First-principles data

- ScNbN2Br2 (Pmm2), sheet, 1 layer: DFT-LDA (remark: doubtful) EA 6.33 eV
- barium zinc fluoride (110) surface (Cmc2₁), slab thickness = 12.1 Å: DFT (PBEsol) EA 1.60 eV
- zinc-blende SnC (F-43m), (110) surface, 9.0 Å film, hydrogen-capped: DFT-LDA EA 2.98 eV
- cobalt(II) chloride (P3̄m1), sheet, 2 monolayers: revPBE EA 5.36 eV
- magnesium metasilicate (100) surface (C2/m), slab thickness = 20.7 Å: DFT (PBEsol) EA 3.24 eV
- cadmium telluride (110) surface, slab thickness = 7.0 Å: HSE06 hybrid DFT EA 3.55 eV [experiment: CdTe (F-43m): electron affinity = 4.28 eV]
- BiSbBr₆ (C2), sheet, 1L: HSE06+D3(BJ) EA 4.05 eV
- gallium(III) arsenide (110) surface, slab thickness = 10.2 Å: r2SCAN meta-GGA EA 4.10 eV [experiment: electron affinity = 4.07 eV (single crystal, (110) face, photoelectric threshold minus gap)]
- Hf3TiS8 (P2/m), sheet, 2 layers: DFT-LDA EA 5.77 eV
- SnSiO4 (P21), (100) surface, 9.3 Å film: PBE+D3(BJ) EA 5.53 eV
- wurtzite zinc(II) selenide (101̄0) surface, slab thickness = 7.0 Å: DFT (PBEsol) EA 3.98 eV [experiment: ZnSe (F-43m): electron affinity = 4.09 eV (300 K)]
- cadmium(II) iodide, sheet: DFT (PBE) EA 3.94 eV